When Hf$_3$IrSi$_3$ in C2/m is calculated with r²SCAN, the ρ is 11.60 g/cm^3, the formation energy with respect to competing phases is 44 meV atom⁻¹, the cohesive energy of the solid is 6.69 eV/atom and the DOS(E$_F$) is 0.42 per eV per atom.
We ran r²SCAN on the (10$\bar{1}$0) facet of WRuB$_4$ in P$\bar{6}$m2 (slab: large) and found that its *H$_2$O adsorption energy ΔE from r2SCAN is -0.79 eV, its *NH$_3$ adsorption energy ΔE from r2SCAN is -1.34 eV and its adsorption energy of H$_2$O relative to that of NH$_3$ at the r²SCAN level is 0.55 eV.
When In17PaMo2TcO36 in P1 is calculated with r²SCAN, the ρ is 7.16 g/cm^3, the formation energy with respect to competing phases is 40 meV atom⁻¹ and the cohesive energy of the solid is 4.89 eV/atom.
When the (001) facet of SrCa$_2$Ti$_2$O$_7$ in Cmc2$_1$ is calculated with r²SCAN, the E$_{surf}$ is 1.19 J m⁻².
We ran HSE06, as a correction to r2SCAN+rVV10 on the (010) facet of Cd$_5$(SH)S$_4$Cl in Pmn2$_1$ and found that its IP_HSE06 is 8.13 eV and its HSE06 electron affinity of the most stable surface is 5.71 eV.
We ran r2SCAN+U+rVV10 on the (10$\bar{1}$2) facet of MgNi$_2$F$_6$ in P$\bar{3}$1m and found that its E$_{surf}$ is 1.02 J m⁻².
When Au4Ti3O8 in R-3m is calculated with HSE, the calculated band gap E$_g$ is 1.17 eV.
We ran r2SCAN+rVV10 on ordered Rb0.5K0.5Ti2W5Bi in P4/nmm and found that its elongation of the Wulff polyhedron is 1, its degree of flatness of the equilibrium particle shape is 14.00, its percentage of total facet area from the dominant form in the equilibrium morphology is 88 %, its area-weighted mean surface energy from the Wulff construction is 0.38 J m⁻² and its Wulff shape sphericity Ψ is 0.37.
When Na5SrGeSb5(PO4)12 in P2/m is calculated with r²SCAN, the area-weighted mean surface energy from the Wulff construction is 0.82 J m⁻², the degree of flatness of the equilibrium particle shape is 1.26, the elongation of the Wulff polyhedron is 1.25 and the E$_{form}$ (5 nm NP) is -2.105 eV/atom.
When cesium uranate in I4/mmm (element: O) is calculated with r2SCAN, with a core hole, the average O 1s binding energy (core-hole method) is 528.20 eV and the maximum O 1s BE difference between sites is 0.52 eV.
When the (10$\bar{1}$) facet of Li$_4$Sc$_3$Zr$_7$Ir$_8$Cu$_3$Sn$_6$Sb$_4$ in P2 is calculated with r²SCAN (remark: may be polar), the E$_{surf}$ is 1.58 J m⁻².
We ran r2SCAN+rVV10 on Pr$_4$YAu$_2$Bi in I4/mcm and found that its compression modulus is 60 GPa.
We ran r²SCAN on Ca2ThO3 in P63/mmc and found that its shear modulus G is 71 GPa and its E-modulus is 178 GPa.
When Ag$_{24}$OS$_7$Br$_8$ in P$\bar{1}$ is calculated with r2SCANh, the volume is 21.8 Å3/atom.
When geikielite (magnesium titanate) is calculated with r²SCAN, the volume is 10.2 Å3/atom. When it is measured, the volume is 10.26 Å³/atom (diffraction).
When CuAg5Zn4Ga2 in Pmm2 is calculated with r²SCAN, the volume is 15.5 Å3/atom.
When CsNaLiBi in P$\bar{3}$m1 is calculated with r2SCAN+rVV10, the area-weighted mean surface energy from the Wulff construction is 0.17 J m⁻², the percentage of total facet area from the dominant form in the equilibrium morphology is 59 %, the degree of flatness of the equilibrium particle shape is 2.96, the elongation of the Wulff polyhedron is 1 and the E$_{form}$ (5 nm NP) is -0.465 eV/atom.
When SrSnO$_2$ in Pmmn is calculated with r2SCAN+rVV10, the E$_{form}$ is -2.19 eV/atom.
When Pt5Al2Ge in Pbam is calculated with r²SCAN, the ρ is 15.40 g/cm^3, the formation energy with respect to competing phases is 95 meV atom⁻¹, the cohesive energy of the solid is 5.63 eV/atom and the DOS(E$_F$) is 0.40 per eV per atom.
We ran r²SCAN on Pt2CuB(130) surface in Cmcm (slab: large) and found that its *H$_2$O adsorption energy ΔE from r2SCAN is -0.64 eV, its *NH$_3$ adsorption energy ΔE from r2SCAN is -1.39 eV and its adsorption energy of H$_2$O relative to that of NH$_3$ at the r²SCAN level is 0.74 eV.
When Co$_{47}$BeSi$_{23}$B in Pm is calculated with r²SCAN, the E$_{form}$ is -0.30 eV/atom.
We ran r2SCAN+rVV10 on Cs$_8$H$_3$O in R$\bar{3}$m and found that its volume is 49.3 Å3/atom.
When the (10$\bar{1}$1) facet of Ba$_2$CuSi$_3$ in P6/mmm is calculated with r2SCAN+rVV10, the E$_{surf}$ is 1.07 J m⁻².
When Ta$_{55}$Sb$_8$Se$_{10}$ in I4/mmm is calculated with r²SCAN, the E$_{form}$ is -0.26 eV/atom.